Simulation summary

ordered Al0.25Sc0.75N (#47) was studied in PBEsol (remark: without LO-TO splitting), where its top optical phonon equals 680 cm-1.
C2 Si1 Zr1 (#160) was studied in LDA (remark: without LO-TO splitting), where its top optical phonon equals 778 cm-1.
cubic BaZrO3 (-1.2% [111] uniaxial strain) was studied in rigid-ion Morse (force field) (remark: without LO-TO splitting), where its top optical phonon equals 827 cm-1. In the lab, unstrained BaZrO3 (cubic perovskite, Pm-3m) shows a highest zone-centre phonon of 516 cm⁻¹ (single crystal, infrared reflectivity with Kramers-Kronig analysis).
Within PBE, ordered Sn0.25Si0.75C (#156) ((0001) plane strained biaxially by +0.75%) (remark: without LO-TO splitting) is found to have a top optical phonon of 870 cm-1.
Within LDA, ordered Mg0.5Zn0.5O (#156) ((0001) plane strained biaxially by +1.5%) (remark: without LO-TO splitting) is found to have a top optical phonon of 548 cm-1.
C2 Ca1 In2 (#10) was studied in WC (remark: without LO-TO splitting), where its top optical phonon equals 698 cm-1.
Within PBEsol, a 2D form of Mo1 Se2 (remark: without LO-TO splitting) is found to have a top optical phonon of 355 cm-1.
Within PET-OMat-S (machine-learned potential), C2 Ti1 W1 (#156) (remark: without LO-TO splitting) is found to have a top optical phonon of 718 cm-1.
wurtzite ZnSe (#186) (under biaxial strain of +2% in the (0001) plane, other dimensions fixed) was studied in PBE (remark: without LO-TO splitting), where its top optical phonon equals 195 cm-1. Experiment gives unstrained ZnSe (zinc blende, F-43m) a highest zone-centre phonon of 205 cm⁻¹ (powder, 300 K, Raman scattering).
Within MACE-MPA-0+D3(BJ) (machine-learned potential), B20 CoSi (#198) (shear strain of +3% between the [001] and [110] directions) (remark: without LO-TO splitting) is found to have a top optical phonon of 449 cm-1. In experiments on unstrained CoSi (P213), the highest zone-centre phonon is 420 cm⁻¹ (single crystal, infrared reflectivity).
Within MACE-MPA-0 (machine-learned potential), La1 Lu1 O3 (#167) (remark: without LO-TO splitting) is found to have a top optical phonon of 633 cm-1.
Ca1 Ge1 H2 O4 (#122) was studied in SevenNet-l3i5 (machine-learned potential) (remark: without LO-TO splitting), where its top optical phonon equals 1416 cm-1.
Within PET-OMAD-S (machine-learned potential), Hf4AlC3 (P63/mmc) (remark: without LO-TO splitting) is found to have a top optical phonon of 627 cm-1.
cubic SrTiO3 (#221) (shear strain of +2.25% between the [110] and [001] directions) was studied in PBEsol (remark: without LO-TO splitting), where its top optical phonon equals 543 cm-1. As measured, unstrained SrTiO3 (cubic perovskite, Pm-3m) has a highest zone-centre phonon of 546.1 cm⁻¹ (single crystal, 300 K, FTIR reflectivity).
Within PBEsol, As1 In1 (+1.5% uniaxial deformation along [111], cell otherwise fixed) (remark: without LO-TO splitting) is found to have a top optical phonon of 204 cm-1. Experimentally, unstrained As1 In1 (zinc blende, F-43m) has a highest zone-centre phonon of 217.3 cm⁻¹ (300 K, Raman).
Al1 As1 Ga1 Sb1 (#160) was studied in PET-OMat-S (machine-learned potential) (remark: without LO-TO splitting), where its top optical phonon equals 313 cm-1.
Au2 Y1 (#139) was studied in PBEsol (remark: without LO-TO splitting), where its top optical phonon equals 173 cm-1.
Within Tersoff (force field), SiGe (Pmma) (+2.4% biaxial strain in the (100) plane) (remark: without LO-TO splitting) is found to have a top optical phonon of 496 cm-1. When Si0.5Ge0.5 (diamond-type random alloy, Fd-3m) is measured, the highest zone-centre phonon is 490 cm⁻¹ (film, 300 K, Raman scattering).
Within PET-OMAD-S (machine-learned potential), V3Hf2Ta3C8 (Pm) (remark: without LO-TO splitting) is found to have a top optical phonon of 750 cm-1.
Within PET-OMat-S (machine-learned potential), Ac1 N1 (#186) ((0001) plane strained biaxially by +1.5%) (remark: without LO-TO splitting) is found to have a top optical phonon of 376 cm-1.
ordered Sc0.5Al0.5N (#156) (using the GaAlN2 cell parameters) was studied in PBE (remark: without LO-TO splitting), where its top optical phonon equals 865 cm-1.
Cd2 Mg1 S1 Se2 (#44) ((001) plane strained biaxially by -1.2%) was studied in PBE (remark: without LO-TO splitting), where its top optical phonon equals 318 cm-1.
Within PBEsol, Be1 Ga1 Pt2 (#225) (remark: without LO-TO splitting) is found to have a top optical phonon of 275 cm-1.
ScIn3N4 (Pm-3m) was studied in PBE (remark: without LO-TO splitting), where its top optical phonon equals 471 cm-1.
O4 Si1 Zr1 (#186) was studied in rigid-ion Morse (force field) (remark: without LO-TO splitting), where its top optical phonon equals 1074 cm-1. Experiment gives O4 Si1 Zr1 (zircon, tetragonal, I41/amd) a highest zone-centre phonon of 1008 cm⁻¹ (Raman spectroscopy).
Within r2SCAN, F6 O4 Pb1 Zr3 (#225) (under 16 GPa pressure) (remark: without LO-TO splitting) is found to have a top optical phonon of 715 cm-1.
Within GFN1-xTB (tight binding), Al1 Ga1 In6 P8 (#6) (remark: without LO-TO splitting) is found to have a top optical phonon of 378 cm-1.
Cu1 S2 Sc1 (#156) (under 3 GPa pressure) was studied in PBE (remark: without LO-TO splitting), where its top optical phonon equals 373 cm-1.
Tl2Ga2SeTe3 (Fmm2) was studied in PET-MAD-S 1.6 (machine-learned potential) (remark: without LO-TO splitting), where its top optical phonon equals 246 cm-1.
Within PBE, Ge1 N4 Si2 (#160) (-3% [0001] uniaxial strain) (remark: without LO-TO splitting) is found to have a top optical phonon of 941 cm-1.
Within PET-MAD-S 1.6 (machine-learned potential), Pt3 Si4 Ti1 (#6) (remark: without LO-TO splitting) is found to have a top optical phonon of 395 cm-1.
sinoite (Si2N2O) was studied in PBEsol (remark: without LO-TO splitting), where its top optical phonon equals 1053 cm-1.